{"compound": "vanadium digermanide (VGe2)", "space_group": "I4/mmm", "method": "PET-OMat-S (machine-learned potential)", "volume [Å³/atom]": 14.9}
{"compound": "Nb3B4", "space_group": "Immm", "method": "PBEsol", "volume [Å³/atom]": 10.3, "lab value": "volume 10.97 Å³/atom (diffraction)"}
{"compound": "V2Pt3", "space_group": "Immm", "system": "at 4.5 GPa", "method": "PET-OMAD-S (machine-learned potential)", "volume [Å³/atom]": 13.8}
{"compound": "tin telluride (SnTe)", "space_group": "I4/mmm", "method": "SCAN+rVV10", "volume [Å³/atom]": 32.4, "lab value": "SnTe (Fm-3m): volume 31.11 Å³/atom (diffraction)"}
{"compound": "BaIr2Ga5", "space_group": "Immm", "method": "PET-OMAD-S (machine-learned potential)", "volume [Å³/atom]": 19.8}
{"compound": "Co4SnGe", "space_group": "Pmc21", "method": "PBEsol", "volume [Å³/atom]": 12.2}
{"compound": "NiAs-type vanadium monosulfide", "method": "r2SCAN", "volume [Å³/atom]": 13.2, "lab value": "volume 14.21 Å³/atom (diffraction)"}
{"compound": "BaSrTa2O6", "space_group": "P4/mmm", "method": "mBEEF", "volume [Å³/atom]": 13.4}
{"compound": "Rb2AsGeH", "space_group": "P21/m", "method": "PET-MAD-S 1.6 (machine-learned potential)", "volume [Å³/atom]": 28.4}
{"compound": "HfZrIr2Co2In2", "space_group": "P-4m2", "method": "PBEsol", "volume [Å³/atom]": 16.0}
{"compound": "Ba2MgAgAl4", "space_group": "C2/m", "method": "HSE06", "volume [Å³/atom]": 28.6}
{"compound": "SrPd2AsP3", "space_group": "Imm2", "system": "+1.6% biaxial strain in the (010) plane", "method": "mBEEF", "volume [Å³/atom]": 20.4}
{"compound": "CAl4Br6O", "space_group": "R3m", "method": "rVV10", "volume [Å³/atom]": 29.5}
{"compound": "TaRu", "space_group": "P4/mmm", "system": "at 12 GPa", "method": "MACE-MPA-0 (machine-learned potential)", "volume [Å³/atom]": 15.2, "lab value": "TaRu (P4/mmm) at ambient pressure: volume 15.79 Å³/atom (diffraction)"}
{"compound": "Pd5Cd", "space_group": "C2/m", "method": "HSE06", "volume [Å³/atom]": 15.6}
{"compound": "PtSSe", "space_group": "P6_3mc", "method": "rev-vdW-DF2", "volume [Å³/atom]": 20.4}
{"compound": "RuGaO4", "space_group": "P21/c", "method": "PBEsol", "remark": "doubtful", "volume [Å³/atom]": 10.2}
{"compound": "Zn2SnGeAs4", "space_group": "Ama2", "method": "r2SCAN", "volume [Å³/atom]": 24.1}
{"compound": "CdSnHg4Zn2Te8", "space_group": "Cm", "method": "PBEsol", "volume [Å³/atom]": 32.2}
{"compound": "β-hafnium", "method": "r²SCAN+SOC", "volume [Å³/atom]": 22.1, "lab value": "Hf (P63/mmc): volume 22.38 Å³/atom (diffraction)"}
{"compound": "Eu2MgZnAl6", "space_group": "C222", "system": "+3% equibiaxial strain in (100)", "method": "PET-OMat-S (machine-learned potential)", "volume [Å³/atom]": 22.6}
{"compound": "K5H4Br", "space_group": "R-3m", "method": "TPSS", "volume [Å³/atom]": 26.1}
{"compound": "UPt2In", "space_group": "Fm-3m", "method": "r2SCAN", "remark": "not the ground state", "volume [Å³/atom]": 19.9}
{"compound": "BaPbAl4S8", "space_group": "P422", "system": "-1.5% biaxial strain in the (100) plane", "method": "MACE-MPA-0 (machine-learned potential)", "volume [Å³/atom]": 24.5}
{"compound": "Si2H2Cl4", "space_group": "P2_1/c", "method": "BLYP+D3(BJ)", "volume [Å³/atom]": 21.3}
{"compound": "Ru7Al2", "space_group": "P-3m1", "method": "PET-OMat-S (machine-learned potential)", "volume [Å³/atom]": 14.0}
{"compound": "RuAgCu2", "space_group": "P2/m", "system": "+3.6% equibiaxial strain in (001)", "method": "r2SCAN", "volume [Å³/atom]": 14.2}
{"compound": "Hf6Co4Cu5Au", "space_group": "Amm2", "method": "r2SCAN", "volume [Å³/atom]": 15.5}
{"compound": "In5Ga3Se8", "space_group": "P3m1", "method": "PET-OMAD-S+D3(BJ) (machine-learned potential)", "volume [Å³/atom]": 25.7}
{"compound": "VSn2", "space_group": "I4/mcm", "method": "r2SCAN", "volume [Å³/atom]": 20.1, "lab value": "VSn2 (Fddd): volume 20.24 Å³/atom (diffraction)"}
{"compound": "RbAg3I6", "space_group": "Cmmm", "system": "at 3 GPa", "method": "PBEsol", "volume [Å³/atom]": 32.0}
{"compound": "MnCo7", "space_group": "Fm-3m", "method": "MEAM (force field)", "volume [Å³/atom]": 11.1}